Calculations on AgPtAuO2 (P2/m) with r²SCAN yield a formation energy of -0.37 eV/atom. Calculations on hexagonal FeHfSi₃ (P6₃/mmc) with r²SCAN yield a formation energy of -0.11 eV/atom. With r²SCAN, we obtain for triclinic MnZn₃PrN₄ (P1̄) a formation energy of -0.47 eV/atom. Calculations on monoclinic Ge₂S₄F (C2) with r2SCAN+rVV10 yield a formation energy of -0.73 eV/atom. With r2SCAN+U, we obtain for monoclinic Mn₃CuO₄ (C2/m) a formation energy of -1.71 eV/atom. Calculations on rhombohedral ReIn₆O₁₂ (R3̄) with r²SCAN yield a formation energy of -1.79 eV/atom. Calculations on orthorhombic Ge₂IrO₆ (Pbcn) with r²SCAN yield a formation energy of -1.42 eV/atom. With r2SCANh, we obtain for trigonal Mo₂Mg₃H₁₈ (P3̄) a formation energy of -0.13 eV/atom. Calculations on rhombohedral WZrC₂ (R3̄m) with r²SCAN yield a formation energy of -0.47 eV/atom. Calculations on cubic Mg₂O (Fm3̄m) with r²SCAN yield a formation energy of -0.76 eV/atom. With r²SCAN, we obtain for triclinic ScBO₃ (P1̄) a formation energy of -3.10 eV/atom. With r2SCAN+rVV10, we obtain for Cs2HgS (Fm-3m) a formation energy of -0.89 eV/atom. Calculations on monoclinic AuGeSe₃ (P2₁/m) with r2SCAN+rVV10 yield a formation energy of -0.20 eV/atom. In the lab, AlPO4 (phase not stated) shows a formation enthalpy of -1733.8 kJ/mol (single crystal, 298 K). Calculations on beta-quartz-type AlPO₄ with r²SCAN yield a formation energy of -2.85 eV/atom. When RbBr (Fm-3m) is measured, the formation enthalpy is -389.2 kJ/mol (298 K). Calculations on CsCl-type RbBr (Pm3̄m) (spin polarization neglected) with r²SCAN yield a formation energy of -1.97 eV/atom. In experiments on LaF3 (P-3c1), the formation enthalpy is -1700 kJ/mol (298.15 K, fluorine bomb calorimetry). Calculations on hexagonal LaF₃ (P6₃/mmc) with r²SCAN yield a formation energy of -4.49 eV/atom.